Simulation summary

Q: What does GGA-PBEsol give for PdSiAs [F-43m]?
A: The heat of formation is -0.17 eV atom⁻¹.

Task: estimate the LAK result for NbVN2 [Pmm2].
Answer: D(E) averaged from about 0.2 eV below to about 0.2 eV above E_F 0.092 states/eV per atom

Task: estimate the r²SCAN result for Ba2TiRuO6 [P4/mmm] ((001) in-plane biaxial strain of -2%).
Answer: D(E) averaged from about 0.2 eV below to about 0.2 eV above E_F 0.143 states/eV per atom, spin polarization ratio near the Fermi energy -36.72 % and maximum spin magnetic moment on a single atom 1.329 μ_B

Q: What does GGA-PBEsol give for dicobalt phosphide [Pnma] ((100) in-plane biaxial strain of -1.2%)?
A: The atomic volume is 10.1 Å^3/atom.
When unstrained Co2P (Pnma) is measured, the volume is 10.92 Å³/atom (diffraction).

Q: What does SevenNet-l3i5+D3(BJ) (machine-learned potential) give for HfGeSi4N8 [Pm]?
A: The compression modulus is 184 GPa.

Task: estimate the GGA-PBE result for Ni4Cd2Si7 [C2/m].
Answer: heat of formation -0.24 eV atom⁻¹

Q: What does r²SCAN give for Mn4O3S3 [R32] (biaxially strained by +3% in the (0001) plane, cell otherwise fixed)?
A: The net spin moment is 0.00 μB per atom.

Q: What does PET-OMat-S (machine-learned potential) give for NaNi4Sb12 [Im-3]?
A: The Hill-averaged shear modulus G_H is 29.55 GPa, the modulus of elasticity (Hill average) is 78.34 GPa, the elastic constant C11 is 131.1 GPa, the elastic constant C12 is 46.60 GPa, the elastic constant C44 is 23.19 GPa and the Poisson's ratio from the Hill-averaged bulk and shear moduli is 0.325.

Task: estimate the GGA-PBEsol result for MnFeAs [P-62m] (biaxially strained by +2% in the (0001) plane, cell otherwise fixed).
Answer: mean nearest-neighbor separation 2.419 Å, shortest As–neighbor distance in the first coordination shell 2.347 Å and longest As bond length in the first coordination shell 2.561 Å

Task: estimate the HSE06@PBE result for ZrSiO4 [I41/amd] (+1.5% biaxial strain in the (100) plane, other dimensions held).
Answer: calculated smallest direct gap 6.989 eV

Q: What does SevenNet-l3i5 (machine-learned potential) give for InGa2PAs2 [P3m1]?
A: The heat of formation is -0.29 eV atom⁻¹.

Q: What does GFN1-xTB (tight binding) give for ordered Sn0.3Si0.7 [R3m] ((0001) in-plane biaxial strain of -0.75%)?
A: The atomic volume is 24.7 Å^3/atom.

Q: What does GGA-PBE give for α-ThSi2-type lanthanum disilicide [I41/amd]?
A: The D(E) averaged from about 0.2 eV below to about 0.2 eV above E_F is 0.494 states/eV per atom.

Task: estimate the GGA-PBEsol result for Ta2InSnS4 [P-6m2] (+1.5% strain along the [0001] axis, no transverse cell relaxation).
Answer: D(E) averaged from about 0.4 eV below to about 0.4 eV above E_F 0.356 states/eV per atom, total energy per atom referenced to zero strain 2.097 meV/atom and σ_uniaxial (tensile > 0) 2.185 GPa

Task: estimate the GGA-PBEsol result for La2In [P63/mmc].
Answer: atomic volume 31.0 Å^3/atom

Q: What does GGA-PBEsol give for MoVS4 [P-6m2] (+2% uniaxial strain along [1-100])?
A: The net spin moment is 0.09 μB per atom.

Task: estimate the GGA-PBE result for a sheet of SnZr2S6.
Answer: m_e* 0.38 mₑ

Task: estimate the vdW-DF-C09 result for TaC [F-43m].
Answer: D(E) averaged from about 0.2 eV below to about 0.2 eV above E_F 0.361 states/eV per atom and mean magnitude of the group velocity on the Fermi surface 6.933 10⁵ m/s

Task: estimate the MACE-MPA-0 (machine-learned potential) result for andalusite (Al2SiO5) ((001) in-plane biaxial strain of -1.5%).
Answer: atomic volume 10.8 Å^3/atom
Measurements on unstrained Al2SiO5 (Pnnm) find a volume of 10.69 Å³/atom (diffraction).

Q: What does WC give for SrLiMnAs2 [I-4m2]?
A: The net spin moment is 0.76 μB per atom.

Q: What does HSEsol give for Ga4P2AsSb [Pm] (on the lattice of In4P2AsSb) (remark: doubtful: the step to a band edge, which was taken from another method's bands, may not hold here)?
A: The calculated E_gap is 0.00 eV.

Q: What does r2SCAN+rVV10 give for 2H-tungsten diselenide ((0001) in-plane biaxial strain of -1.2%)?
A: The total energy per atom referenced to zero strain is 4.658 meV/atom and the direction-averaged in-plane stress σ_ip (positive for tension) is -3.026 GPa.

Task: estimate the GGA-PBE result for SrPtIn2 [Cmcm] (shear strain of +3% between the [001] and [100] directions).
Answer: mean nearest-neighbor separation 2.895 Å, shortest In–neighbor distance in the first coordination shell 2.818 Å and longest In bond length in the first coordination shell 3.660 Å

Task: estimate the HSE06 result for an isolated sheet of zinc(II) oxide.
Answer: calculated smallest direct gap 4.512 eV

Q: What does GGA-PBE give for TiTaCo6 [P4/mmm]?
A: The atomic volume is 11.9 Å^3/atom.

Q: What does RPBE give for CoPtSi2 [P4/mmm]?
A: The D(E) averaged from about 0.2 eV below to about 0.2 eV above E_F is 0.629 states/eV per atom and the mean magnitude of the group velocity on the Fermi surface is 4.874 10⁵ m/s.

Task: estimate the PBE+U result for V3MoCu2O8 [C2/m].
Answer: atomic volume 11.5 Å^3/atom

Task: estimate the r²SCAN result for Ti5CN4 [C2/m].
Answer: D(E) averaged from about 0.2 eV below to about 0.2 eV above E_F 0.348 states/eV per atom

Q: What does GGA-PBE give for iron trigallide [P42/mnm]?
A: The atomic volume is 16.1 Å^3/atom.
As measured, it has a volume of 16.12 Å³/atom (diffraction).

Task: estimate the LDA result for ordered Si0.5Ge0.5 [Pmma] ((010) in-plane biaxial strain of +1%).
Answer: atomic volume 20.9 Å^3/atom

Task: estimate the rigid-ion Morse (force field) result for ilmenite-type ZnSnO3 [R-3] (+1% biaxial strain in the (10-10) plane).
Answer: total energy per atom referenced to zero strain 1.727 meV/atom and direction-averaged in-plane stress σ_ip (positive for tension) 2.389 GPa

Q: What does GGA-PBE give for Sr2ScNbO6 [P4/mmm]?
A: The m_e* is 0.43 mₑ.